Compound  Space group  Case  Method  Calculated energy gap [eV]  measured
InGaAl4N4P2  Cm  -  HSE06 hybrid DFT  0.00  -
copper dialuminide (CuAl2)  Immm  -  r2SCAN-L  0.00  CuAl2 (CuAl2 type, I4/mcm): band gap 0 eV (a metal, no gap)
BaCd2C3N6  C2/m  -  GW (G₀W₀@PBEsol)  3.76  -
CaZr2SeO8  Cmmm  keeping the CaZr2TeO8 lattice  HISS  3.64  -
Heusler YAg2In  -  -  AM05  0.00  -
Pb2Ge3  R-3m  keeping the Sn2Ge3 lattice  HISS  0.00  -
Cs2PoBrCl5  I4mm  (100) biaxial strain, ε = +3%  HSE06 hybrid DFT  3.99  -
Hf2Ge  I4/mcm  -3% biaxial strain parallel to (001), zero out-of-plane strain  HSE06 hybrid DFT  0.00  unstrained Hf2Ge (I4/mcm): band gap 0 eV (metallic, no gap)
Ga5N4Sb  Imm2  -  r2SCAN+SOC  0.00  -
PbCdSe2  R3m  -  HISS+SOC  1.24  -
Ta3In  P4/mmm  -  rev-vdW-DF2  0.00  -
TaIrCoAl  R3m  -3% biaxial strain parallel to (110), zero out-of-plane strain  DFT-LDA  0.00  -